Calculated properties

| Crystal | Symmetry | Functional | Shear modulus of elasticity [GPa] | Young's modulus (Y) [GPa] | Poisson's ratio ν | D_calc [g/cm^3] | Bulk modulus of elasticity [GPa] | A^U | experiment |
|---|---|---|---|---|---|---|---|---|---|
| C16H24N6O8 | P-1, No. 2 | r2SCAN+rVV10 | 9.8 | 26.4 | 0.35 | 1.58 | 19.0 | 11 | - |
| La6Sb3AsP2 | C2/m, No. 12 | r2SCAN+rVV10 | 38.8 | 97.3 | 0.25 | 5.89 | 65.5 | 1.0 | - |
| Ga2CuIrBa | P4/mmm, No. 123 | r2SCAN meta-GGA | 33.1 | 87.8 | 0.32 | 7.77 | 81.8 | 10 | - |
| AgRhMg6 | I4/mmm, No. 139 | r2SCAN meta-GGA | 33.1 | 83.1 | 0.25 | 3.87 | 55.4 | 2.1 | - |
| CrAsO4 | Cmcm, No. 63 | r2SCAN+U | 69.3 | 173 | 0.25 | 4.75 | 109 | 0.73 | - |
| Au3Pd | I4/mmm, No. 139 | r2SCAN meta-GGA | 28.6 | 80.9 | 0.42 | 17.2 | 160 | 2.2 | - |
| Ni4Y2As3P | P-4m2, No. 115 | r2SCAN meta-GGA | 53.3 | 142 | 0.33 | 7.17 | 137 | 0.12 | - |
| zeta-Mn2N | - | r2SCAN meta-GGA | 85.9 | 205 | 0.19 | 6.18 | 111 | 0.04 | Mn2N (phase not stated): density = 6.572 g/cm³ (X-ray density) |
| CsHSi2O5 | Pnma | r2SCAN meta-GGA | 13.8 | 36.0 | 0.30 | 3.16 | 29.4 | 1.2 | - |
| PtBa6As2 | C2/m, No. 12 | r2SCAN+rVV10 | 5.7 | 15.0 | 0.32 | 4.33 | 13.4 | 2.9 | - |
| Ga8Ag3Ho3 | Immm, No. 71 | r2SCAN meta-GGA | 50.8 | 129 | 0.26 | 8.81 | 90.9 | 0.32 | - |
| FeS2O6 | P-1 | r2SCAN+U | 19.2 | 48.5 | 0.26 | 2.76 | 30.5 | 1.6 | - |
| AlRu2O6 | P321 | r2SCAN meta-GGA | 134 | 340 | 0.27 | 6.11 | 244 | 0.58 | - |
| Mn6Ga2N | P4/mmm | r2SCAN meta-GGA | 59.7 | 146 | 0.22 | 6.54 | 87.1 | 0.09 | - |
| La6CO2N3 | C2/m, No. 12 | r2SCAN meta-GGA | 67.0 | 170 | 0.27 | 6.87 | 124 | 0.03 | - |
| NbNaS2 | P63/mmc, No. 194 | r2SCAN meta-GGA | 54.6 | 134 | 0.23 | 4.18 | 82.7 | 0.14 | - |
| Ni6LaGe4 | P-6m2, No. 187 | r2SCAN meta-GGA | 56.9 | 152 | 0.34 | 8.44 | 155 | 0.09 | - |
| Sn6Ir4Sc | I-42m, No. 121 | r2SCAN meta-GGA | 59.7 | 157 | 0.31 | 10.9 | 140 | 0.34 | - |
| ZrLi2F6 | P21/c, No. 14 | r2SCAN meta-GGA | 30.2 | 78.8 | 0.30 | 3.83 | 64.9 | 0.36 | - |
| Fe2Ba2O5 | C2/c, No. 15 | r2SCAN+U | 33.4 | 87.8 | 0.31 | 5.30 | 76.9 | 0.70 | - |
| Bi3Te4O10Cl5 | C2/m | r2SCAN+rVV10 | 21.6 | 56.5 | 0.31 | 6.03 | 48.3 | 2.4 | - |
| TiOBr | Pmmn, No. 59 | r2SCAN+U+rVV10 | 26.9 | 66.5 | 0.24 | 4.22 | 31.0 | 4.1 | density = 4.22 g/cm³ (293 K, pycnometry), bulk modulus = 33.7 GPa (orthorhombic layered oxyhalide, ambient-pressure phase, 300 K, synchrotron x-ray powder diffraction) |
| IrYLaO6 | P-31c, No. 163 | r2SCAN meta-GGA | 47.7 | 127 | 0.33 | 6.46 | 119 | 0.70 | - |
| Zn5Au2Mn | I4/mmm, No. 139 | r2SCAN meta-GGA | 38.6 | 103 | 0.34 | 10.8 | 107 | 1.1 | - |